formula; space group; case; method; remark; static permittivity; expt.
Be1 S1 Te2 Zn2; Imm2, No. 44; -; GGA-PBEsol; doubtful; 10.9; -
ordered Cs₀.₂K₀.₈H; C2/m, No. 12; -1% biaxial strain in the (001) plane; r²SCAN; -; 8.3; -
rubidium hydride; P6₃/mmc, No. 194; -; r2SCAN+D4; -; 6.7; -
Li3NbO4; I-42m; -; GGA-PBEsol; -; 6.6; Li3NbO4 (I-43m): static permittivity = 15.8 (polycrystal, microwave dielectric measurement)